Computed values

Compound, Space group, lab value, Method, Average volume per atom [A^3/atom]
NiRuOF6, Cm, -, r2SCAN+U, 14
NH4H2PO2, Cmme, "volume 8.55 Å³/atom (173 K, diffraction)", PBE, 10
NaInTe2, I-42d, NaInTe2 (I4/mcm): volume 31.53 Å³/atom (diffraction), PBE, 40
potassium cobalt chloride K2CoCl6, I4/mmm, -, r2SCAN+U+rVV10, 24
Re3Te2S2Cl, P-1, -, r2SCAN+rVV10, 24
sodium tantalum vanadium oxide Na2Ta2V2O11, R-3m, -, r2SCAN+U, 14
thorium rhenium carbide Th2ReC3, Immm, -, r2SCAN, 16
Zr3N3TeF, Cmcm, -, r2SCAN+rVV10, 16